1. cubic Re2VNb (space group Fm-3m, no. 225): r²SCAN+SOC formation energy -0.32 eV/atom
2. monoclinic Al4Pt4RhIr (space group C2/m, no. 12): MACE-MPA-0 (machine-learned potential) bulk modulus 177 GPa
3. orthorhombic TaGa2AsO8 (space group Cmmm, no. 65), -1.2% biaxial strain in the (010) plane: EV93 mean electronic relative permittivity 4.561, long-wavelength refractive index (mean over directions) 2.135
4. monoclinic Sc3In2YO6 (space group C2/m, no. 12): PBEsol density of states within about 0.4 eV of the Fermi level 0.338 states/eV per atom, shear modulus (Hill average) 45.26 GPa, Young's modulus (Hill average) 120.5 GPa, highest zone-centre vibration of the computed cell 607.4 cm⁻¹, energy of mixing from YScO2 and InScO2 in the R-3m structure 24.34 meV/atom, Poisson's ratio (Hill average) 0.331
5. beta-MoGe2 (space group I4/mmm): PBEsol formation energy -0.24 eV/atom
6. hexagonal ordered Cd0.5Zn0.5S0.5Se0.5 (space group P63mc, no. 186), on the lattice of MgZnSSe: HSE06 calculated band gap 2.47 eV [experiment: Cd0.5Zn0.5S0.5Se0.5 (wurtzite, P63mc): band gap = 2.43 eV (film, 300 K, optical transmission)]
7. MnPtNi4 (space group P2/m): r²SCAN+rVV10 density of states within about 0.4 eV of the Fermi level 0.776 states/eV per atom, spin polarisation near the Fermi level -50.84 %, largest spin moment on one atom 3.777 μB
8. trigonal K2CsF3 (space group P-3m1, no. 164): PBEsol electron effective mass 0.46 m_e
9. trigonal Al2InN3 (space group P3m1, no. 156), +1% uniaxial strain along [0001]: PET-OMat-S (machine-learned potential) volume 12.4 Å³/atom
10. tetragonal ordered Zn0.2Hg0.8Se (space group I-4, no. 82): r2SCAN density 7.488 g/cm³, mean distance to the nearest neighbour 2.566 Å, lattice constant a 9.594 Å, lattice constant c 6.084 Å, mean distance from the Zn site to its 4 nearest neighbours 2.462 Å
11. cubic RhTi3 (space group Fm-3m, no. 225): r2SCAN (remark: not the ground state) volume 15.7 Å³/atom
12. tetragonal InPdTi2 (space group P4/mmm, no. 123): HSE06 (remark: doubtful: it includes the strain energy of another functional's geometry) formation energy -0.38 eV/atom
13. orthorhombic Pt2Ta (space group Immm, no. 71): HSE06 density of states within about 0.2 eV of the Fermi level 0.419 states/eV per atom, mean Fermi velocity 7.422 10⁵ m/s
14. tetragonal RuRh5 (space group P4/mmm, no. 123): rSCAN density of states within about 0.2 eV of the Fermi level 1.156 states/eV per atom
15. tetragonal ZnAu2AgBa (space group I-4m2, no. 119): MACE-MPA-0 (machine-learned potential) bulk modulus 53 GPa
16. trigonal TiHf2GeC4 (space group P3m1, no. 156): SCAN+rVV10 volume 14.1 Å³/atom